{"compound": "In3Al2P5", "space_group": "Imm2", "method": "PBEsol", "formation energy [eV per atom]": -0.4}
{"compound": "AlIn3AsSb3", "space_group": "Pmm2", "method": "HSE06", "computed band gap [eV]": 0.5}
{"compound": "Zn4TeSe3", "space_group": "Cm", "method": "MACE-MPA-0 (machine-learned potential)", "formation energy [eV per atom]": -0.5}
{"compound": "NaLiSn2Br6", "space_group": "R3", "method": "PBEsol", "remark": "without LO-TO splitting", "highest zone-center phonon frequency [cm⁻¹]": 211}
{"compound": "SrCaZnTeO6", "space_group": "Cm", "method": "r2SCAN+D3(BJ)-ATM", "mean electronic relative permittivity": 3.906, "long-wavelength refractive index (mean over directions)": 1.976}
{"compound": "InAlPAs", "space_group": "R3m", "method": "r2SCAN+D3(BJ)-ATM", "computed smallest direct gap [eV]": 1.733}
{"compound": "Re2S2SeTe", "space_group": "P3m1", "method": "r2SCAN+rVV10", "remark": "without LO-TO splitting", "highest zone-center phonon frequency [cm⁻¹]": 392}
{"compound": "Mg3Pt2Ag", "space_group": "P4/mmm", "method": "BEEF-vdW", "density of states within about 0.2 eV of the Fermi level [states/eV per atom]": 0.319}
{"compound": "TiMoCN", "space_group": "R-3m", "method": "PBEsol", "volume [Å³ per atom]": 10}
{"compound": "SnSi7", "space_group": "I-42m", "system": "-3% biaxial strain in the (001) plane", "method": "rev-vdW-DF2", "energy relative to the unstrained cell [meV/atom]": 19.19, "mean in-plane stress, positive in tension [GPa]": -4.814}
{"compound": "KBa2SbO5", "space_group": "Immm", "method": "PBEsol", "volume [Å³ per atom]": 17}
{"compound": "WMn2Pt", "space_group": "P4/mmm", "method": "PBEsol+SOC", "density of states within about 0.2 eV of the Fermi level [states/eV per atom]": 0.802, "largest spin moment on one atom [μB]": 1.147, "largest orbital moment on one atom, in size [μB]": 0.018}
{"compound": "InAuSn", "space_group": "F-43m", "method": "r²SCAN", "formation energy [eV per atom]": -0.2}
{"compound": "BaAsO3", "space_group": "Fm-3m", "method": "PBEsol", "remark": "doubtful: two programs disagree under PBEsol", "lowest optical phonon at the zone centre (negative if imaginary) [cm⁻¹]": -193.5}
{"compound": "wolframite-type NiMoO4", "space_group": "P2/c", "system": "+2.4% [100] uniaxial strain", "method": "rMS-RPBEl", "remark": "not the ground state", "computed band gap [eV]": 1.3, "measured": "unstrained NiMoO4 (P2/c): band gap 1.7 eV (polycrystal, 295 K, optical reflectance edge)"}
{"compound": "orthorhombic BaSi2", "system": "(010) biaxial strain, ε∥ = +1.6%, ε⊥ = 0", "method": "PBEsol", "remark": "doubtful", "mean electronic relative permittivity": 13.18, "long-wavelength refractive index (mean over directions)": 3.631}
{"compound": "NaLiBe2Sb2", "space_group": "P-3m1", "method": "WC", "mean electron effective mass [electron masses]": 0.36}
{"compound": "AlGa3S2Te4", "space_group": "P1", "method": "optB88-vdW", "hole mass (harmonic mean over directions) [m_e]": 0.440}
{"compound": "Cs2AuInH6", "space_group": "Cm", "method": "DD-RSH-CAM", "computed smallest direct gap [eV]": 5.836}
{"compound": "Mg2SSe", "space_group": "P-4m2", "system": "(100) biaxial strain, ε∥ = +1.5%, ε⊥ = 0", "method": "PBEsol", "energy relative to the unstrained cell [meV/atom]": 3.898, "mean in-plane stress, positive in tension [GPa]": 1.700}
{"compound": "MgLa2YN", "space_group": "P4/mmm", "system": "same cell size and shape as MgLa2InN", "method": "r²SCAN", "density of states within about 0.2 eV of the Fermi level [states/eV per atom]": 1.039}
{"compound": "Sn2ZrSe6", "space_group": "R-3", "system": "-2.4% biaxial strain in the (0001) plane", "method": "rVV10", "volume [Å³ per atom]": 27}
{"compound": "CaPt3B", "space_group": "P-6m2", "method": "PBEsol", "density of states within about 0.2 eV of the Fermi level [states/eV per atom]": 0.147, "shear modulus (Hill average) [GPa]": 64.45, "Young's modulus (Hill average) [GPa]": 173.2, "elastic constant C11 [GPa]": 374.4, "elastic constant C12 [GPa]": 139.5, "elastic constant C13 [GPa]": 92.84}
{"compound": "Ti3Pd5", "space_group": "P4/mmm", "system": "-1.5% biaxial strain in the (001) plane", "method": "r²SCAN", "lattice constant a [Å]": 3.227, "lattice constant c [Å]": 11.64, "density [g/cm³]": 9.257, "mean distance to the nearest neighbour [Å]": 2.642, "shortest distance from Pd to its first shell of neighbours [Å]": 2.591, "longest distance from Pd to its first shell of neighbours [Å]": 3.227, "measured": "unstrained Ti3Pd5 (tetragonal tP8, P4/mmm): a = 3.263, c = 11.436 Å"}